First-principles data

* Sn₈SSe₆Te in No. 65: PBEsol ΔE_f -0.43 eV/atom
* Cs₂SCl₆ in No. 225: PET-OMAD-S (machine-learned potential) incompressibility 12 GPa
* MgAl2GeN4 in I-42m: PBEsol G_Hill 98.86 GPa, E_Hill 250.7 GPa, second-order elastic constant C11 262.9 GPa, second-order elastic constant C12 129.9 GPa, second-order elastic constant C13 150.2 GPa
* Cs₂GaF₅ in No. 123: HISS (remark: without LO-TO splitting) highest phonon wavenumber at q = 0 (without LO–TO splitting) 525 1/cm
* Ba3GeS2O3 in R3m: PBEsol incompressibility 47 GPa
* KYSe₂ in No. 160: PET-OMat-S (machine-learned potential) cell volume per atom 29.8 Å3/atom
* WIrGe in No. 216: PBEsol Debye temperature from elastic constants 257.4 K
* Ba3In2O6 in I4/mmm, -2% biaxial strain in the (110) plane: r²SCAN (remark: without LO-TO splitting) highest phonon wavenumber at q = 0 (without LO–TO splitting) 595 1/cm
* ZnTiF6 in Fm-3m: LDA calculated lowest direct bandgap 4.344 eV
* Cs₃F₂Br in No. 164, -1.5% biaxial strain in the (10-10) plane: HSE06 calculated E_gap 5.48 eV
* Ca₃AlO in No. 221, +0.5% uniaxial strain along [110]: HSE06 (remark: doubtful: the k-mesh, or the interpolation on it, may be too coarse) strain energy 0.190 meV per atom, tension-positive uniaxial stress 0.532 GPa
* Hg₂SiSe₂S₂ in No. 1: r²SCAN calculated E_gap 1.33 eV
* Ta₂WMoC₄ in No. 156: PET-OMAD-S (machine-learned potential) G_Hill 186.0 GPa, E_Hill 466.2 GPa, second-order elastic constant C11 519.8 GPa, second-order elastic constant C12 161.9 GPa, second-order elastic constant C13 205.4 GPa, second-order elastic constant C33 686.8 GPa
* trigonal Cs₃Bi₂Cl₉: HSE06 calculated lowest direct bandgap 4.038 eV; vs measured: Cs3Bi2Cl9 (Pnma): smallest direct gap = 4.42 eV (295 K, continuum onset)
* Cs₂LiMoF₆ in No. 225: r²SCAN (remark: without LO-TO splitting) highest phonon wavenumber at q = 0 (without LO–TO splitting) 482 1/cm
* BaAlGaB₂O₇ in No. 146: LDA (remark: doubtful: it includes the strain energy of another functional's geometry) enthalpy of mixing ΔH_mix from the R32 end members BaGa₂B₂O₇ and BaAl₂B₂O₇ -2.794 meV per atom
* V2WGe2Si4 in C222: LDA ΔE_f -0.37 eV/atom
* CsNaMoCl₆ in No. 149: PBEsol net spin moment 0.22 Bohr magnetons per atom
* CuHfSn in No. 186: r²SCAN intrinsic resistivity at 300 K 31.8 μΩ·cm
* YAuOSe in No. 67: PBEsol average electron effective mass 0.93 m_0
* Mg₈SnGe₃ in No. 221: WC calculated E_gap 0.00 eV
* PdPtAgGa in No. 139, +2% biaxial strain in the (001) plane, other dimensions held: MACE-MPA-0 (machine-learned potential) lowest q = 0 optical phonon frequency ν_opt (minus sign if imaginary) 60.82 1/cm
* TiReSSe₃ in No. 156: LDA calculated E_gap 0.00 eV
* K₂CaSn₂S₄ in No. 12, +2.4% biaxial strain in the (100) plane: PBEsol lattice parameter a 15.97 angstrom, lattice constant b 4.128 angstrom, c lattice constant 10.52 angstrom, mass per unit volume 2.928 g/cm^3, mean nearest-neighbour (NN) spacing 2.699 angstrom, minimum first-shell distance around S 2.474 angstrom
* SrAl₂O₄ in No. 62: PBEsol incompressibility 180 GPa
* Ag₄Au₂TaNbS₈ in No. 115, -1% biaxial strain in the (001) plane: r²SCAN+SOC strain energy 1.046 meV per atom, average in-plane stress (tensile positive) -0.631 GPa
* MgPb3SnS5 in R3m: r²SCAN cell volume per atom 24.4 Å3/atom
* FrScO₂ in No. 194: r²SCAN directional harmonic mean hole mass ⟨1/m_h*⟩⁻¹ 0.894 m_0
* AuAgS₄ in No. 13: PBEsol Debye temperature from elastic constants 233.7 K
* Al2PTaO8 in Cmmm: M06-SX calculated E_gap 3.70 eV
* NaMgAs in F-43m: r²SCAN cell volume per atom 22.7 Å3/atom; vs measured: NaMgAs (P4/nmm): volume = 23.18 Å³/atom (diffraction)
* GaAlN₂ in No. 160, +1.2% biaxial strain in the (0001) plane: PBEsol lattice parameter a 3.177 angstrom, c lattice constant 30.61 angstrom, mass per unit volume 4.643 g/cm^3, mean nearest-neighbour (NN) spacing 1.919 angstrom, minimum first-shell distance around Ga 1.947 angstrom, maximum distance from Ga to its first-shell neighbors 1.962 angstrom